With HSE06@PBE, we obtain for monoclinic ordered W0.5Mo0.5SSe (#6) a theoretical bandgap of 1.26 eV. Experiment gives W0.5Mo0.5SSe (alloy, P63/mmc) an optical gap of 1.74 eV (nanostructure, UV-Vis absorbance).

With PBE, we obtain for rhombohedral Mo3 N2 (#160) a theoretical bandgap of 0.00 eV.